First-principles data

Within r2SCAN meta-GGA, C₅Si (P3m1) (ε_biax = +1.5% in the (0001) plane, all other strains zero) is found to have a harmonic average of the effective mass of holes over crystal directions of 0.484 m₀, an E_strained − E_unstrained of 7.844 meV atom⁻¹ and a ⟨σ_∥⟩ (tension positive) of 11.50 GPa. A 2D form of HfSSe was studied in rSCAN (remark: doubtful: it includes the strain energy of another functional's geometry), where its ΔH_f equals -1.7 eV/atom. Within DFT (PBE), Ba₃SrNb₂O₉ (P3̄m1) is found to have a volume per atom of 16 Å³/atom. In the lab, Ba3SrNb2O9 (P63/mmc) shows a volume of 16.33 Å³/atom (diffraction). Hg₂PF (R3m) (at p = 6 GPa) was studied in DFT (PBEsol) (remark: doubtful), where its ⟨v_F⟩ equals 5.179 10⁵ m/s.